Simulation summary

vacancy-ordered double perovskite Cs2SnCl6 (Fm-3m) by HSE06@PBE → calculated Eg^dir 3.989 eV; vs experimental value: optical gap 4.53 eV (powder, diffuse reflectance)
InB3N4 (P-43m), -0.75% biaxial strain in the (001) plane by GFN1-xTB (tight binding) → calculated Eg^dir 3.960 eV
α-LiAlO2 (R-3m), +0.8% biaxial strain in the (11-20) plane by PBE → calculated Eg^dir 6.403 eV
diamond cubic Si (Fd3̄m, cubic), external pressure of 1.5 GPa by PBE → calculated Eg^dir 2.566 eV; vs experimental value: Si (Fd-3m) at ambient pressure: smallest direct gap 3.5 eV (approximate value)
BeTe (F4̄3m, cubic), external pressure of 1.5 GPa by GW (G0W0 from PBE) → calculated Eg^dir 4.695 eV; vs experimental value: BeTe (zinc blende, F-43m) at ambient pressure: smallest direct gap 4.1 eV (300 K, optical reflection)
fluorite CdF₂ (Fm3̄m, cubic), constrained to the HgF₂ lattice by GW (G0W0 from PBE) → calculated Eg^dir 5.768 eV; vs experimental value: unstrained CdF2 (Fm-3m): smallest direct gap 8.7 eV
cubic GaAs, external pressure of 6 GPa by HSE06 → calculated Eg^dir 2.057 eV; vs experimental value: GaAs (zincblende, F-43m) at ambient pressure: band gap 1.42 eV (298 K)
wurtzite SiC, external pressure of 20 GPa by optB88-vdW → calculated Eg^dir 4.250 eV; vs experimental value: SiC (3C, F-43m) at ambient pressure: smallest direct gap 6.0 eV (298 K)
rock-salt CaTe (Fm-3m) by PBEsol → calculated Eg^dir 2.493 eV
rhombohedral Al₄C₃ (R3̄m, rhombohedral), external pressure of 8 GPa by PBEsol → calculated Eg^dir 1.905 eV
ordered Mg₀.₅Cd₀.₅Te (P3m1, trigonal) by HSE06@PBE → calculated Eg^dir 2.091 eV
half-Heusler TiCoSb (F-43m), +1.2% biaxial strain in the (001) plane by GW (G0W0 from PBE) → calculated Eg^dir 2.025 eV
ordered Ga₀.₅Al₀.₅N (P4/mmm, tetragonal) by GW (G0W0 from PBEsol) → calculated Eg^dir 3.570 eV
Rb₂HgO₂ (I4/mmm, tetragonal) by PBEsol → calculated Eg^dir 2.120 eV
NaCaAs (P4/nmm, tetragonal) by PBEsol → calculated Eg^dir 1.245 eV
SiS₂ (P3₂21, trigonal) by PBEsol → calculated Eg^dir 2.417 eV
B1 LiF, under uniaxial strain of +1% in the [001] direction by revPBE → calculated Eg^dir 9.259 eV; vs experimental value: unstrained LiF (Fm-3m): band gap 14.2 eV (bulk)
TiSiC2 (R3m), -1% uniaxial strain along [1-100] by PBEsol → calculated Eg^dir 1.330 eV
Mg2GeO4 (Fd-3m), +2.25% biaxial strain in the (001) plane, other dimensions held by r²SCAN → calculated Eg^dir 3.698 eV; vs experimental value: Mg2GeO4 (spinel, Fd-3m): optical gap 5.1 eV (film, spectroscopic ellipsometry)
rock-salt BaS (Fm-3m) by GW (G0W0 from PBEsol) → calculated Eg^dir 3.516 eV; vs experimental value: smallest direct gap 3.94 eV (NaCl structure, 2 K, at X)
GaBPSb (P3m1, trigonal), ε_biax = +3% in the (0001) plane by PBE0@PBE → calculated Eg^dir 1.681 eV
KNa₂Sb (Fm3̄m, cubic) by rSCAN → calculated Eg^dir 1.339 eV; vs experimental value: band gap 1.0 eV
rhombohedral perovskite LaAlO₃ by HSE06@PBE → calculated Eg^dir 5.988 eV; vs experimental value: band gap 5.6 eV (perovskite)
cubic K₃Bi, constrained to the K₃Sb lattice by PBEsol+D3(BJ) → calculated Eg^dir 0.407 eV
CsAu (Pm3̄m, cubic) by AM05 → calculated Eg^dir 1.493 eV
zinc-blende ZnS (F-43m), -1% biaxial strain in the (001) plane by HSE06@PBE → calculated Eg^dir 3.407 eV; vs experimental value: unstrained ZnS (cubic, F-43m): band gap 3.68 eV (298 K)
MgZn₂O₃ (P3m1, trigonal) by PBE+U → calculated Eg^dir 2.144 eV; vs experimental value: MgZn2O3 (alloy, P63mc): band gap 3.99 eV (film, optical transmission)
YScAlN₃ (P3m1, trigonal), biaxially strained by -3% in the (0001) plane, cell otherwise fixed by GW (G0W0 from PBE) → calculated Eg^dir 2.075 eV
calcite CaCO₃ by LDA → calculated Eg^dir 5.067 eV
rock-salt MgO by B3LYP → calculated Eg^dir 6.921 eV; vs experimental value: band gap 7.83 eV
ordered Ge₀.₇₅Si₀.₂₅ (P4̄m2, tetragonal), ε_biax = -1.5% in the (001) plane by PBEsol → calculated Eg^dir 0.621 eV
hawleyite (CdS), ε_biax = +2.4% in the (001) plane by GW (G0W0 from PBE) → calculated Eg^dir 1.781 eV; vs experimental value: unstrained CdS (zincblende, F-43m): band gap 2.4 eV (300 K, direct)